According to GGA-PBEsol, T′-CuLa2O4 (space group #139) (under biaxial strain of +1% in the (110) plane) has a mean atomic volume of 14.2 Å^3/atom. In experiments on unstrained CuLa2O4 (Cmce), the volume is 13.58 Å³/atom (diffraction).
At the AM05 level, Pt3ZrSi2 (space group #191) shows a density of states N(E) averaged over approximately EF ± 0.2 eV of 0.723 states/eV per atom.
According to r2SCAN+D3(BJ), HgYCsBr6 (space group #149) (pressure: 3 GPa) has a mean atomic volume of 33.8 Å^3/atom.
According to TASK, PbRhNb (space group #216) (remark: doubtful) has a reciprocal of the direction-averaged inverse hole effective mass of 0.571 m_0.
According to r2SCAN+D3(BJ), Sb4Se3 (space group #166) has a wavenumber of the lowest-lying optical phonon at the Brillouin zone centre (negative if imaginary) of 25.83 cm^-1.
According to r²SCAN, anatase-type TaNO (remark: doubtful: two programs disagree under PBEsol) has a lattice thermal conductivity parallel to c (300 K) of 6.919 W/mK.
According to PET-OMAD-S+D3(BJ) (machine-learned potential), CuAlTe2 (space group Pm) (at 1 GPa) (remark: doubtful) has a mean atomic volume of 22.4 Å^3/atom.
According to GGA-PBEsol, ordered Sn0.4Si0.1Ge0.5 (space group #160) (pressure: 1 GPa) has a mean atomic volume of 26.6 Å^3/atom.
According to r²SCAN, Ga2CuLa (space group #166) has a ΔHf of -0.55 eV/atom.
According to r²SCAN, Ru2Al3 (space group P-3m1) has a density of states N(E) averaged over approximately EF ± 0.2 eV of 0.348 states/eV per atom, a direction-averaged Drude plasma frequency of 3.851 eV, a Drude plasma frequency for light polarized in the basal plane of 4.154 eV, a ρ × λ (directional average) of 19.73 10⁻¹⁶ Ω m², an ab-plane ρ × λ of 17.51 10⁻¹⁶ Ω m² and a ρ × λ parallel to the c axis of 26.43 10⁻¹⁶ Ω m².
At the r²SCAN level, TlSbF6 (space group R-3m) (+4.5% shear strain between [1-100] and [11-20]) (remark: without LO-TO splitting) shows a highest optical phonon frequency at Γ of 633 cm^-1.
According to TM, InTlSeBr6 (space group #82) has a ΔHf of -0.61 eV/atom.
According to r2SCAN+rVV10, CrSi2 (space group #70) (under biaxial strain of +2% in the (001) plane) has a theoretical Eg of 0.18 eV. Measurements on unstrained CrSi2 (hexagonal) find a band gap of 0.35 eV (indirect, optical measurements).
According to HSE, B20 NiSi (space group #198) (ε_[001] = -2.4%, uniaxial) has a density of states N(E) averaged over approximately EF ± 0.2 eV of 0.183 states/eV per atom, a strain energy of -0.863 meV per atom and an axial stress under uniaxial loading (tensile positive) of 0.179 GPa.
According to HSE, PtSi4C4Sn (space group #156) (under biaxial strain of +1.5% in the (11-20) plane) has a mean atomic volume of 12.9 Å^3/atom.
According to r²SCAN, In2AlGa3P6 (space group P1) has an average distance from Ga to its 4 nearest neighbors of 2.374 Å.
At the GGA-PBEsol level, AlNi2Si (space group #225) shows a wavenumber of the lowest-lying optical phonon at the Brillouin zone centre (negative if imaginary) of 152.4 cm^-1.
At the r²SCAN level, CrCuSe2 (space group #160) (pressure: 10 GPa) shows a relative volume variation of -9.277 %.
According to r²SCAN, L12 Pt3Ni (space group #221) (remark: doubtful) has a spin polarization near the Fermi level of -47.57 %.
According to GGA-PBEsol, In5ZnRh4La2 (space group #65) has a Voigt–Reuss–Hill shear modulus of 35.03 GPa, a Young's modulus E in the Hill approximation of 94.92 GPa, a maximum phonon frequency at Γ (simulation cell) of 253.1 cm^-1, a Voigt-Reuss-Hill Poisson ratio ν_VRH of 0.355, a longitudinal wave speed cL in a polycrystal of 4.165 km s⁻¹ and a speed of sound (shear waves, polycrystal) of 1.975 km s⁻¹.
According to HISS, Ag2In2SeS3 (space group Pm) has a mean atomic volume of 25.8 Å^3/atom.
According to DFT-LDA, TiAl3-type InPd3 has a mean atomic volume of 15.3 Å^3/atom.
According to PBEsol+D3, ordered ZnSe0.75Te0.25 (space group #8) has a mean atomic volume of 23.1 Å^3/atom.
At the BLYP level, CsYSSe (space group R3m) (on the lattice of CsScSSe) shows a theoretical Eg of 1.88 eV.
At the HSE level, Ga5Sc4Si3 (space group #8) (remark: doubtful: the cell and its end members may not have kept one structure) shows a mixing enthalpy with respect to Cmcm ScSi2 and Cmcm ScGa2 of 44.90 meV per atom.
At the HSE level, Cd2Au2Ba3As4 (space group #164) shows a ΔHf of -0.92 eV/atom.
According to AFQMC, NaCl2F (space group #123) has a cohesive energy (E_coh) of 2.586 eV/atom.
At the GGA-PBEsol level, Ga4C2SSe (space group #82) (lattice parameters set to Al4C2SSe values) shows a theoretical direct band gap of 1.290 eV.
According to r²SCAN, Al2SrO4 (space group #11) has a maximum phonon frequency at Γ (simulation cell) of 707.7 cm^-1.
At the HSE level, Ti2Te (space group #194) shows a ΔHf of -0.36 eV/atom.
At the GGA-PBEsol level, Ni3Sn-type InNi3 (ε_[1-100] = -1.6%, uniaxial) shows a density of states N(E) averaged over approximately EF ± 0.2 eV of 1.119 states/eV per atom, a spin polarization near the Fermi level of -38.77 %, a largest single-site spin moment (m_max) of 0.189 Bohr magnetons, a strain energy of 1.726 meV per atom and an axial stress under uniaxial loading (tensile positive) of -2.697 GPa.
According to DFT-LDA, SnOs2Ti (space group #225) (remark: without LO-TO splitting) has a highest optical phonon frequency at Γ of 221 cm^-1.